We ran PBE0@PBE on monoclinic zirconium dioxide (P2_1/c) and found that its calculated Eg^dir is 6.385 eV. Experiment gives it a smallest direct gap of 5.3 eV (monoclinic, electron energy loss spectroscopy). We ran GFN1-xTB (tight binding) on ZrSSe (C2/m) (remark: doubtful: it relaxed to a cell whose proportions differ from the given one's by over 8%) and found that its calculated largest Eg near the Fermi energy is 0.231 eV and its calculated electronic gap between occupied and empty levels is 0.231 eV. In the lab, ZrSSe (P-3m1) shows a band gap of 1.46 eV (single crystal, n-type, approximate). When SbVSe4 (P2/m) is calculated with GGA-PBE, the density of states within about 0.2 eV of the Fermi energy is 0.610 states/eV per atom, the spin polarization near the Fermi level is 43.51 % and the largest on-site spin moment is 0.902 μ_B. We ran r2SCAN+rVV10 on S-site N in ordered GeS0.5Se0.5 (Pmn2_1) (sublattice concentration 1/8) (remark: doubtful: it includes the strain energy of another functional's geometry) and found that its substitution energy E_sub is 1.97 eV.